Compound; Symmetry; System; Method; Result; observed
CaN4; P4/mbm; -; r²SCAN; "modulus of elasticity in shear 36 GPa; E-modulus 89 GPa"; -
W4Re3CN2; #187; -; r²SCAN; formation enthalpy -0.20 eV/atom; -
BaCaLa2O2F6; #99; -; PBEsol, at 300 K with vibrations; atomic volume at 300 K with phonon contributions (PBEsol) 16.25 Å^3/atom; -
Rh3PbSn2(30-31); #189; -; r²SCAN; electron work function 4.38 eV; -
Li3LuAt6; #149; -; r2SCAN+rVV10; formation enthalpy -1.16 eV/atom; -
ScGaS3; #169; -; r²SCAN; "modulus of elasticity in shear 15 GPa; E-modulus 37 GPa"; -
chalcopyrite silver indium ditelluride; -; temperature: 300; r2SCAN+rVV10; "max. principal κ_L (300 K, BTE, r2SCAN) 1.65 W m⁻¹ K⁻¹; isotopically pure average lattice thermal conductivity at 300 K (r2SCAN, BTE) 1.56 W m⁻¹ K⁻¹; four-phonon scattering rate of heat-carrying phonons normalized to their total rate at 300 K (Boltzmann equation, r2SCAN functional) 37.0 %; Λ_50 at 300 K (phonon BTE, r2SCAN) 87.3 nm; κ_lat along the a axis at 300 K from the phonon Boltzmann equation in r2SCAN 1.52 W m⁻¹ K⁻¹; lattice contribution to the thermal conductivity along b at 300 K (Boltzmann transport, r2SCAN meta-GGA) 1.52 W m⁻¹ K⁻¹"; thermal conductivity 2.05 W/(m K) (polycrystal, 295 K, laser flash)
NaMgAlAs2; #10; temperature: 300; r²SCAN; "max. principal κ_L (300 K, BTE, r2SCAN) 4.75 W m⁻¹ K⁻¹; isotopically pure average lattice thermal conductivity at 300 K (r2SCAN, BTE) 3.20 W m⁻¹ K⁻¹; four-phonon scattering rate of heat-carrying phonons normalized to their total rate at 300 K (Boltzmann equation, r2SCAN functional) 17.7 %; Λ_50 at 300 K (phonon BTE, r2SCAN) 17.9 nm; κ_lat along the a axis at 300 K from the phonon Boltzmann equation in r2SCAN 3.56 W m⁻¹ K⁻¹; lattice contribution to the thermal conductivity along b at 300 K (Boltzmann transport, r2SCAN meta-GGA) 4.75 W m⁻¹ K⁻¹"; -
SbBO4; #141; temperature: 300; Boltzmann equation in the hybrid HSE06; "direction-averaged lattice thermal conductivity κ_lat at 300 K from the HSE06 phonon BTE 24.07 W m⁻¹ K⁻¹; HSE06 lattice thermal conductivity along the least conductive direction at 300 K 21.8 W m⁻¹ K⁻¹; max-to-min anisotropy ratio of the phonon thermal conductivity at 300 K from HSE06 BTE calculations 1.31; mode-averaged relative phonon linewidth ⟨Γ/ω⟩ (HSE06 + BTE, 300 K) 0.94 %; relative weight of the Wigner coherence term in κ_lat at 300 K (BTE with the HSE06 hybrid functional) 1.95 %"; -
Na7CN2; R-3m; -; r²SCAN; "unscreened plasma frequency along a 5.00 eV; plasma frequency along the b axis 5.00 eV; c-axis plasma energy ħω_p 0.08 eV; ω_p,mid/ω_p,min 16.7"; -
NdCdPO; P4/nmm; temperature: 300; r²SCAN; lattice thermal conductivity κ_L in the c direction at 300 K from the phonon BTE with the r2SCAN functional 2.97 W m⁻¹ K⁻¹; -
AgMgF5; #15; -; r2SCANh; calculated E_gap 2.83 eV; -
Ca3Hf2N4; #164; -; r²SCAN; formation enthalpy -1.57 eV/atom; -
Co2Be9Al; #115; -; anisotropic Eliashberg theory in r2SCAN; Tc within anisotropic Migdal-Eliashberg theory at the r2SCAN level 0.0 K; -
BaBi2O6; #162; -; r²SCAN; "modulus of elasticity in shear 32 GPa; E-modulus 84 GPa"; -
CuAuGa2Te4; Pc; temperature: 900, bands: hse06, carriers: holes, doping: 19; AMSET without the carriers' screening of phonons (r2SCAN's bands fitted to HSE06's, with spin-orbit coupling); "thermoelectric power from AMSET for 10¹⁹ holes/cm³ at 900 K 399 μV/K; maximum p-type power factor at 900 K from AMSET 26.4 μW/(cm K²); p-type PF_max (AMSET, best axis, 900 K) 29.0 μW/(cm K²); AMSET p-type PF_best/PF_worst at 900 K and the optimal doping for the best axis 1.2; peak p-type ZT at 900 K with an assumed lattice thermal conductivity 1.25"; -